DFT results

Q: What does HSE06+D3 give for Hg₃ZnTe₄ [I4̄2m]?
A: The average volume per atom is 31.8 Å^3/atom.

Q: What does DFT-r2SCAN give for melilite-type Gd₂Be₂GeO₇?
A: The average volume per atom is 11.2 Å^3/atom.
As measured, it has a volume of 11.29 Å³/atom (diffraction).

Task: estimate the DFT-r2SCAN result for chalcopyrite copper gallium disulfide [I4̄2d].
Answer: average volume per atom 18.6 Å^3/atom
Experiment gives CuGaS2 (I-42d) a volume of 18.72 Å³/atom (diffraction).

Q: What does DFT-r2SCAN give for Rh₂Al [Pnma]?
A: The average volume per atom is 13.6 Å^3/atom.

Task: estimate the DFT-r2SCAN result for K₂CuP₄O₁₂ [Cc].
Answer: average volume per atom 13.7 Å^3/atom
Experimentally, K2CuP4O12 (Cc) has a volume of 13.70 Å³/atom (diffraction).

Task: estimate the DFT-HSE06 result for Mg₄GeS₆ [Cc].
Answer: average volume per atom 22.2 Å^3/atom

Task: estimate the r2SCAN+rVV10 result for Sr₃Bi₂Te₂S₄ [R3̄m].
Answer: average volume per atom 29.5 Å^3/atom

Q: What does DFT-r2SCAN give for Gadox (Gd₂O₂S)?
A: The average volume per atom is 17.2 Å^3/atom.
In experiments on it, the volume is 17.15 Å³/atom (293 K, diffraction).

Q: What does DFT-HSE06 give for BaY₂CoO₅ [Pnma]?
A: The average volume per atom is 13.7 Å^3/atom.
In experiments on it, the volume is 13.78 Å³/atom (diffraction).

Task: estimate the DFT-r2SCAN result for LuAg₄ [I4/m].
Answer: average volume per atom 18.6 Å^3/atom
In the lab, it shows a volume of 18.50 Å³/atom (diffraction).

Task: estimate the r2SCAN0 result for Ca26HgO27 [Fm-3m].
Answer: average volume per atom 13.7 Å^3/atom

Q: What does DFT-r2SCAN give for VMoC [P3m1] (NSP calculation)?
A: The average volume per atom is 11.6 Å^3/atom.

Task: estimate the r2SCAN+rVV10 result for Ni3Cu4Zn [C2/m].
Answer: average volume per atom 11.0 Å^3/atom

Q: What does r2SCAN+U give for Zn₄Cr₃Mo(P₂O₇)₄ [P1]?
A: The average volume per atom is 11.3 Å^3/atom.

Q: What does DFT-r2SCAN give for Tl₃BiTe [P4/nmm]?
A: The average volume per atom is 33.4 Å^3/atom.

Task: estimate the DFT-r2SCAN result for CeRuGa2 [P21/m].
Answer: average volume per atom 18.4 Å^3/atom